First-principles data

- CdHgZr2S6 (R32): SCAN formation energy -1.16 eV per atom
- 1T-TiSSe, nanosheet, 4 layers thick: rev-vdW-DF2 (remark: doubtful) work function φ 5.70 eV
- Ge3Si2C (P3m1), silicon-site aluminum (next to 4 Ge), site fraction 1/8: GFN1-xTB (tight binding) electronic DOS in a window of about ±0.4 eV centered on the Fermi energy 0.171 states/eV per atom
- PdNiAu2 (P4/mmm): PBE lowest optical phonon frequency at Γ (imaginary shown as negative) 76.37 1/cm
- Li4RhH4 (I4/m): PBE electronic DOS in a window of about ±0.2 eV centered on the Fermi energy 0.139 states/eV per atom
- ordered Hf0.5Ti0.5Si2 (P2/c), (001) face, film 6.0 angstroms in thickness: PBEsol surface formation energy 2.03 J/m^2
- Li2Ag5 (C2/m), (100) face, film 14.6 angstroms in thickness: PBEsol electronic DOS in a window of about ±0.2 eV centered on the Fermi energy 0.263 states/eV per atom
- Bi5SbTe9, neutral tellurium-site vacancy (site 5 of 9) in a sheet, 30-atom host supercell: rev-vdW-DF2 calculated largest spacing between adjacent energy levels near the Fermi level 0.611 eV, calculated highest occupied to lowest unoccupied eigenvalue gap 0.611 eV
- Sn3GeS4Se4 (P3m1), nanosheet, 2 layers thick: LDA (remark: doubtful) ionization potential 6.43 eV
- magnesium germanium nitride (R-3m): revTPSS calculated lowest direct band-gap energy E_dir 3.036 eV [measured: MgGeN2 (Pna21): band gap 4.28 eV (film, optical transmittance)]
- cadmium germanium nitride (R3m), (11-20) face, film 8.4 angstroms in thickness: SevenNet-l3i5 (machine-learned potential) surface formation energy 0.53 J/m^2
- TiMoN2O2 (C2/m): MACE-MPA-0 (machine-learned potential) lowest optical phonon frequency at Γ (imaginary shown as negative) 70.76 1/cm
- Fe2MoNi2 (C2/m): PBEsol magnetic moment per atom 1.04 μB/atom
- TiNb (Cmmm): PBE a 3.262 Å, lattice constant b 4.630 Å, c-axis length 4.641 Å, crystallographic density Dx 6.669 g/cm3, mean NN distance 2.832 Å, min. internuclear distance 2.832 Å
- Sr2Ge (Pnma), (010) surface, 7.7 Å film: PBEsol work function φ 2.85 eV
- elemental silver (C2/m): revTPSS electronic DOS in a window of about ±0.4 eV centered on the Fermi energy 0.274 states/eV per atom